Q: What does r²SCAN give for TaNbFeOsSb2 (Pmm2)?
A: The average volume per atom is 18.6 Å3/atom.

Task: estimate the r²SCAN+U result for LaGd2AcCu2TiO10 (P21).
Answer: average volume per atom 12.7 Å3/atom

Task: estimate the HSE result for β-Zn2P2O7 (C2/m).
Answer: average volume per atom 10.9 Å3/atom
Measurements on Zn2P2O7 (C2/c) find a volume of 10.96 Å³/atom (diffraction).

Q: What does vdW-DF3-opt2 give for GeTe2O8 (C2/m)?
A: The average volume per atom is 12.9 Å3/atom.